Computed values

Formula, Space group, Case, Functional, Remark, Result, measured
Ca7B2, P31m, -, r²SCAN, the magnetic order is undecided, net magnetic moment 0.0 μB/atom, -
CrS(110) surface, P63/mmc, -, r²SCAN, -, surface energy 0.5 J/m2, -
Nb3NiN4, Immm, -, r²SCAN, -, volume 11 Å³/atom, -
RuMg3O5, C2/c, -, r²SCAN, -, density 4.61 g/cm³; energy above competing phases 101 meV/atom; cohesive energy 5.13 eV/atom; states at Fermi level 0.26 per eV per atom, -
ScCr2N2, R-3m, -, r²SCAN, -, bulk modulus 159 GPa, -
GaCo2As, P21, -, r²SCAN, -, formation energy 0.0 eV/atom, -
O'3-NiNaO2, -, -, r2SCAN+U, -, volume 10 Å³/atom, volume = 9.98 Å³/atom (diffraction)
Zn2NaRbSe3, P212121, no spin, r²SCAN, -, density 4.29 g/cm³; cohesive energy 2.82 eV/atom, -
Ni4Sb3Te2(0001) surface, P63/mmc, no spin, r²SCAN, -, surface energy 0.1 J/m2, -
Nb3YC3, C2/m, -, r²SCAN, -, volume 14 Å³/atom, -
MoCoF7, P-1, -, HSE06+D3, the magnetic order is undecided, largest atomic moment 2.64 μB; magnetisation 0.00 T; lead of parallel spins over the best other order -17 meV per magnetic atom, -
InTiCo2, Fm-3m, -, PBEsol, -, formation energy -0.3 eV/atom, -
TiCr2AlN4, Imma, -, r²SCAN, -, volume 9 Å³/atom, -
ilmenite-type NiMnO3, R-3, -, r²SCAN, -, bulk modulus 215 GPa, -
Zr5Mn2O12, P-1, -, r2SCAN+U, -, formation energy -3.4 eV/atom, -
Sc4Se5, P21/c, -, r2SCAN+rVV10, -, formation energy -2.0 eV/atom, -
ZrAu2OSe4, P21/m, -, r2SCAN+rVV10, -, volume 23 Å³/atom, -
InAlNbTe5, R3m, -, r2SCAN+rVV10, -, formation energy -0.4 eV/atom, -
VSnMnO6, P312, -, r2SCAN+U+rVV10, -, formation energy -2.1 eV/atom, -
YGaMoO6, P21/c, -, r2SCAN+rVV10, -, formation energy -2.6 eV/atom, -
ZnLa2O2(001) surface, I4/mmm, -, r²SCAN, -, surface energy 0.8 J/m2, -
V2N, P-3m1, -, r²SCAN, -, shear modulus 146 GPa; Young's modulus 368 GPa, -
LaYCo2C2, P-4m2, -, r²SCAN, -, net magnetic moment 0.0 μB/atom, -
Cs2Rb2HgS2, R-3m, -, r2SCAN+rVV10, -, volume 37 Å³/atom, -